Computed values

DFT-r2SCAN run on ScAl2N3 (I-4m2, no. 119), -2.25% axial strain along [100] at fixed cross-section finished: calculated direct band gap = 2.788 eV
DFT-HSE06 run on NbRuP (F-43m) finished: calculated direct band gap = 2.501 eV
RS-DDH run on Ba3CaSe4 (P4/mmm, no. 123), uniaxial [110] strain of -3% finished: calculated direct band gap = 3.060 eV
ωB97X run on Cs2La2ZnCdSe6 (Amm2, no. 38), constrained to the Cs2La2ZnCdTe6 lattice finished: calculated direct band gap = 7.202 eV
r²SCAN50 run on Mg5STe4 (I-4m2) finished: calculated direct band gap = 5.326 eV
HSE06+D3(BJ) run on WSSe (R3m, no. 160), at a pressure of 4 GPa finished: calculated direct band gap = 2.331 eV; vs experimental value: WSSe (alloy, P63/mmc): optical gap 1.77 eV (1 layer, micro-photoluminescence peak)
DSH run on InAlPAs (P3m1, no. 156), uniaxial [1-100] strain of -4.5% finished: calculated direct band gap = 1.942 eV
MVS run on ScNbO4 (P2_1/c, no. 14) finished: calculated direct band gap = 2.611 eV; vs experimental value: ScNbO4 (monoclinic wolframite-type, P2/c): band gap 4.8 eV (powder, UV-vis diffuse reflectance)